Calculated properties

Calculations on RaBi2O6 (P-31m) with revPBE0 yield a computed electronic band gap of 3.40 eV.
With HLE17, we obtain for KRhS2 (P-3m1) an average electron effective mass of 0.60 m_0.
With HSE06 hybrid DFT, we obtain for Al3Ga2Sb2As3 (Cm) (+1% (001) biaxial strain, out-of-plane dimension fixed) a computed electronic band gap of 1.52 eV.
Calculations on Cs2HfBr2I4 (C2/m) with DFT (PBEsol) yield a total (electronic + ionic) dielectric constant of 8.5.
With mBJ, we obtain for CaMg2NBi (P4/mmm) a computed electronic band gap of 0.21 eV.
Calculations on Ga4PSb3 (Cm) (ε_biax = -1.6% in the (001) plane) with r2SCAN meta-GGA (remark: without LO-TO splitting) yield a highest phonon wavenumber at q = 0 (without LO–TO splitting) of 330 cm-1.
Calculations on zinc nitride (ZnN6) (P21/c) (ε_biax = -1% in the (001) plane) with rVV10 yield an average volume per atom of 13.8 Å^3/atom.
With r2SCAN meta-GGA, we obtain for cadmium magnesium oxide (CdMg3O4) (Cmmm) (remark: without LO-TO splitting) a highest phonon wavenumber at q = 0 (without LO–TO splitting) of 594 cm-1.
Calculations on aluminum hafnium tantalum oxide (AlHfTaO6) (P42nm) with r2SCAN+D3(BJ)-ATM yield an average volume per atom of 11.0 Å^3/atom.
Calculations on SnPAsO6 (P312) with SOGGA yield a direction-averaged hole mass mh (harmonic mean) of 0.542 m_0, a Voigt–Reuss–Hill shear modulus of 62.98 GPa, a modulus of elasticity (Hill average) of 164.3 GPa, an elastic constant C11 of 310.9 GPa and an elastic constant C12 of 124.2 GPa.
With GW (G0W0@r2SCAN), we obtain for Ba2ZrSnO6 (Fm-3m) a computed direct gap Eg,dir of 6.231 eV. Experimentally, BaZr0.5Sn0.5O3 (alloy, Pm-3m) has a band gap of 4.2 eV (UV-vis diffuse reflectance at room temperature).
Calculations on Ag2Ga2SeSTe2 (C2) (ε_biax = -0.5% in the (001) plane) with MACE-MPA-0 (machine-learned potential) yield a lowest zone-center optical phonon frequency (negative if imaginary) of 24.15 cm-1.
With r2SCAN meta-GGA, we obtain for sodium scandium chloride (Na3ScCl6) (R-3) an average ε∞ of 2.677, a directionally averaged long-wavelength refractive index of 1.636 and a birefringence Δn (ne − no) of 0.039.
With DFT-LDA, we obtain for Hf2WAu intermetallic (P4/mmm) (remark: without LO-TO splitting) a highest phonon wavenumber at q = 0 (without LO–TO splitting) of 170 cm-1.
With HSE06+BSE, we obtain for scandium gallium nitride (Sc2GaN3) (Immm) a real part of the complex refractive index at 589 nm with excitonic effects of 3.138.
With r2SCANh, we obtain for InAl3N3P (Pm) (-2.25% biaxial strain in the (001) plane) a computed direct gap Eg,dir of 0.656 eV.
With DFT (PBEsol), we obtain for palladium germanide (Pd5Ge) (C2/m) a D(E) averaged from about 0.2 eV below to about 0.2 eV above EF of 0.626 states/eV per atom.
Calculations on francium cesium iodide (FrCs3I4) (Cmmm) with r2SCAN+D3(BJ)-ATM (remark: without LO-TO splitting) yield a highest phonon wavenumber at q = 0 (without LO–TO splitting) of 68 cm-1.
Calculations on Sc4GaB3O12 (P-1) with r2SCAN meta-GGA yield an average volume per atom of 11.5 Å^3/atom.
Calculations on L12 PtNi3 with PET-OMat-S (machine-learned potential) yield an average volume per atom of 12.1 Å^3/atom.
With DFT (PBEsol), we obtain for Sc2CrMn2Fe intermetallic (C2/m) (remark: doubtful) an average volume per atom of 13.6 Å^3/atom.
With DFT (PBEsol), we obtain for Mg2SiGeSb4 (I-4) a polycrystalline longitudinal elastic wave velocity vl of 4.005 km s⁻¹, a transverse sound velocity vt of the polycrystalline aggregate of 2.062 km s⁻¹ and a Debye temperature from elastic constants of 220.1 K.
With HSE06 hybrid DFT, we obtain for NbPtAl2 intermetallic (P4/mmm) (uniaxial strain ∥ [001]: +1.5%, transverse dimensions constant) (remark: without LO-TO splitting) a highest phonon wavenumber at q = 0 (without LO–TO splitting) of 335 cm-1.
With r2SCAN meta-GGA, we obtain for Sn2AsSe (R-3m) (remark: without LO-TO splitting) a highest phonon wavenumber at q = 0 (without LO–TO splitting) of 148 cm-1.